Calculated properties

## Ba2Au4SnSb3 in P-4m2
r2SCAN+rVV10 results
electrons per atom (filled shells, Sn 5p): 3.0
band centre from the Fermi level (filled shells, Sn 5p): -3.07 eV
electrons per atom (filled shells, Sb 5s): 1.8
band centre from the Fermi level (filled shells, Sb 5s): -9.62 eV
electrons per atom (filled shells, Sb 5p): 3.9
band centre from the Fermi level (filled shells, Sb 5p): -3.30 eV

## Mg2In3VS8 in R-3m
r²SCAN results
distance to the next valence band of its spin: 0.15 eV

## GeTe2 in Fdd2
r2SCAN+rVV10 results
volume: 36 Å³/atom

## C8H20Cl4CuN2O4 in P21/c
r2SCAN+rVV10 results
hole mass (along c): 1.7 m_e
hole mass (along b): 1.9 m_e

## Ba2Ge5N8 in Pmn2_1
r²SCAN results
calculated band gap: 2.5 eV

## CuGa2Te4 in P-42m
r2SCAN+rVV10 results
quadrupole coupling size (Ga): 3.57 MHz
highest NQR line (Ga): 1.79 MHz
field gradient Vzz (Te): -19.8 ×10²¹ V/m²
field gradient's asymmetry (Te): 0.87

## Cs3GdSb2O6 in P-3m1
r²SCAN results
electrons per atom (filled shells, Sb 5s): 1.3
band centre from the valence band top (filled shells, Sb 5s): -6.54 eV
electrons per atom (filled shells, Sb 5p): 1.8
band centre from the valence band top (filled shells, Sb 5p): -3.11 eV
electrons per atom (filled shells, O 2p): 5.1
band centre from the valence band top (filled shells, O 2p): -2.12 eV

## Ca2RhAl3 in P6_3/mmc
r²SCAN results
interband ε2 (0.5 eV): 51
interband ε2 (0.75 eV): 26
interband ε2 (1 eV): 25
interband ε2 (1.25 eV): 22
interband ε2 (1.5 eV): 22
interband ε2 (2 eV): 20

## LaMgSnBi in Pmmm
r2SCAN+rVV10 results
formation energy: -0.6 eV/atom

## spinel Y2CdS4 in Fd-3m
r2SCAN+rVV10 results
mean Bader basin volume (Y): 14.3 Å³
mean Bader basin volume (Cd): 21.1 Å³
mean Bader basin volume (S): 31.6 Å³

## FrIBr6 in C2/m
r2SCAN+rVV10 results
volume: 39 Å³/atom

## Sr2YRh4Sn3 in P-4m2
r²SCAN results
interband ε2 (3 eV): 11
interband ε2 (5 eV): 4.7

## Pd8Zn2In in Immm
r²SCAN results
quadrupole coupling size (In): 40.8 MHz
highest NQR line (In): 6.70 MHz

## Sc2Co5GaB2 in P4/mbm
r²SCAN results
remark: metallic, and in good metals electrons carry most of the heat
bulk over shear modulus: 1.59
longitudinal sound speed: 6.92 km/s
transverse sound speed: 4.05 km/s
mean sound speed: 4.49 km/s
Debye temperature: 599 K
minimum lattice thermal conductivity: 1.7 W/(m K)

## Sc2SbSe in Pnma
r²SCAN results
mean Bader charge (Sc): 1.59 e
mean Bader charge (Sb): -1.77 e
mean Bader charge (Se): -1.40 e

## Tl2AgCuBr6 in P2_1/c
r2SCAN+U+rVV10 results
volume: 28 Å³/atom

## BaPdNpTe3 in P2_1/m
r2SCAN+rVV10 results
magnetisation: 0.22 T
spin polarisation at Fermi level: 31 %

## Ba2MgSe3 in Pnma
r2SCAN+rVV10 results
formation energy: -2.1 eV/atom

## C2H6BiN9OS in P-1
r²SCAN results
r2SCAN gap without the coupling: 3.10 eV

## BaSr2Au9 in R-3m
r²SCAN results
states at the Fermi level: 0.42 per eV per atom

## Cr3C2 in R-3c
r²SCAN results
log moment slope with log volume: 2.72
hydrostatic bulk modulus: 193 GPa
measured: Cr3C2 (Pnma): bulk modulus 292 GPa (powder, synchrotron XRD in a diamond anvil cell to 44.5 GPa)

## Ni6CuSb in P-6m2
r²SCAN results
largest spin moment within a sphere: 0.44 μB

## La3AgSn3 in C2/m
r²SCAN results
field gradient Vzz (Ag): 3.92 ×10²¹ V/m²
field gradient's asymmetry (Ag): 0.55

## RhInGa in P-62m
r²SCAN results
colour CIELAB (L*): 80
colour CIELAB (a*): 3
colour CIELAB (b*): 11
colour CIELAB (C*): 11